Q: What does HSE06@PBE give for LiH2OI (space group Cmcm)?
A: The calculated Eg is 4.80 eV.

Q: What does GGA-PBE give for Tl2MnCoCl6 (space group P-3m1)?
A: The calculated Eg is 0.00 eV.

Task: estimate the GGA-PBE result for tungsten dinitride (space group P6_3/mmc) (+1.2% uniaxial strain along [0001]).
Answer: strain energy Es 3.602 meV atom⁻¹ and σ (uniaxial, tension positive) 10.10 GPa

Q: What does SevenNet-l3i5 (machine-learned potential) give for Ge6SSe5 (space group P2/m) (remark: without LO-TO splitting)?
A: The highest phonon wavenumber at q = 0 (without LO–TO splitting) is 219 1/cm.

Task: estimate the GGA-PBE result for titanium carbide (space group P6_3mc).
Answer: enthalpy of formation -0.37 eV/atom
Experimentally, TiC (B1, Fm-3m) has a formation enthalpy of -179.6 kJ/mol (298 K).

Task: estimate the DFT-LDA result for a sheet of WRe2S6.
Answer: calculated Eg^dir 0.538 eV

Q: What does PBE+D3(BJ) give for the tantalum tungsten molybdenum selenide Ta2WMoSe8 (space group P3m1) (-3% biaxial strain in the (0001) plane)?
A: The a is 3.253 Å, the length of lattice vector c is 25.61 Å, the density is 9.011 g cm⁻³, the average nearest-neighbour interatomic distance is 2.545 Å, the shortest Ta–X distance (X in the first shell) is 2.564 Å and the d_max from Ta to its first coordination shell is 2.565 Å.

Task: estimate the MACE-MPA-0 (machine-learned potential) result for Co2FeMg (space group P4/mmm) (remark: without LO-TO splitting).
Answer: highest phonon wavenumber at q = 0 (without LO–TO splitting) 286 1/cm

Task: estimate the vdW-DF-C09 result for the platinum nickel phosphide Pt3Ni3P2 (space group P-4m2).
Answer: enthalpy of formation -0.10 eV/atom

Task: estimate the SevenNet-l3i5 (machine-learned potential) result for the cadmium lead telluride CdPbTe2 (space group P3m1).
Answer: enthalpy of formation -0.35 eV/atom

Q: What does HSE06@PBE give for a free-standing 2D crystal of tin bismuth telluride SnBi2Te4?
A: The electron affinity is 4.13 eV.

Q: What does GGA-PBEsol give for intermetallic Fe13Sn3 (space group Pm-3m) (at 10 GPa)?
A: The a is 5.753 Å, the density is 9.436 g cm⁻³, the average nearest-neighbour interatomic distance is 2.429 Å, the shortest Sn–X distance (X in the first shell) is 2.536 Å, the d_max from Sn to its first coordination shell is 2.536 Å and the volumetric change is -5.064 %.

Task: estimate the r2SCAN+D4 result for aluminum (at 1.5 GPa).
Answer: cell volume per atom 15.4 Å³/atom
As measured, Al (Fm-3m) at ambient pressure has a volume of 16.60 Å³/atom (diffraction).

Q: What does HSE06@PBE give for Ge2SiN4 (space group Pm)?
A: The calculated Eg is 4.39 eV.

Q: What does DFT-LDA give for hcp cobalt (space group P6_3/mmc)?
A: The magnetization M is 1.52 μ_B/atom.
When Co (P63/mmc) is measured, the saturation moment per atom is 1.7 μB (0 K).

Task: estimate the GGA-PBEsol result for ZrMoSiGe (space group Pmmm) (at 6 GPa).
Answer: electronic density of states near the Fermi level (within about 0.2 eV) 0.535 states/eV per atom and mean Fermi velocity ⟨vF⟩ 5.611 10⁵ m/s

Task: estimate the GGA-PBE result for NiAgCu4 (space group Pm).
Answer: enthalpy of formation 0.10 eV/atom

Q: What does PET-MAD-S 1.6 (machine-learned potential) give for rocksalt zirconium carbide?
A: The cell volume per atom is 13.2 Å³/atom.
Experiment gives it a volume of 12.98 Å³/atom (298 K, diffraction).

Task: estimate the WC result for ZnTlGaO4 (space group R3m) (at 1.5 GPa).
Answer: calculated Eg 0.43 eV

Task: estimate the PBE+D3(BJ) result for Pt4SSe4Te3 (space group Cm) (+2.4% biaxial strain in the (001) plane).
Answer: cell volume per atom 22.1 Å³/atom

Q: What does rVV10 give for Pb2Ge2Se2TeS (space group Pm)?
A: The average first-shell bond length around the Pb site is 3.254 Å.

Task: estimate the DFT-LDA result for a sheet of InGa5Te6 (-1.2% biaxial strain in its plane).
Answer: electron affinity 3.49 eV

Q: What does GGA-PBEsol give for the calcium aluminum silicide CaAl2Si2 (space group P-3m1)?
A: The electronic density of states near the Fermi level (within about 0.2 eV) is 0.147 states/eV per atom.

Task: estimate the GGA-PBEsol result for GeZr2O6 (space group C222).
Answer: electron band mass 0.71 m₀

Task: estimate the PW91 result for TiGeC2 (space group P6_3mc).
Answer: calculated Eg^dir 1.322 eV

Task: estimate the GGA-PBEsol result for fluorite-type silica.
Answer: total energy with respect to the Ima2 structure 1117 meV atom⁻¹

Q: What does GGA-PBE give for TiO2 (space group R32)?
A: The cell volume per atom is 23.4 Å³/atom.
Measurements on TiO2 (P42/mnm) find a volume of 10.40 Å³/atom (diffraction).

Task: estimate the GGA-PBE result for the nickel titanium zirconium silicide Ni4TiZrSi4 (space group Cmmm).
Answer: electronic density of states near the Fermi level (within about 0.2 eV) 0.681 states/eV per atom

Task: estimate the WC result for indium (space group P6_3/mmc).
Answer: cell volume per atom 25.8 Å³/atom
Experimentally, In (I4/mmm) has a volume of 25.49 Å³/atom (diffraction).

Q: What does DFT-LDA give for AlB3N4 (space group Imm2) (at 3 GPa) (remark: doubtful: the k-points may have missed a band edge, or a crossing of bands)?
A: The electron band mass is 1.33 m₀.

Q: What does PET-OMat-S (machine-learned potential) give for GaAsP2Se6 (space group P2_1) (+1% biaxial strain in the (100) plane)?
A: The cell volume per atom is 28.2 Å³/atom.

Q: What does SCAN give for the calcium zirconium ruthenium oxide Ca2ZrRuO6 (space group Fm-3m) (remark: doubtful: it includes the strain energy of another functional's geometry)?
A: The enthalpy of formation is -2.73 eV/atom.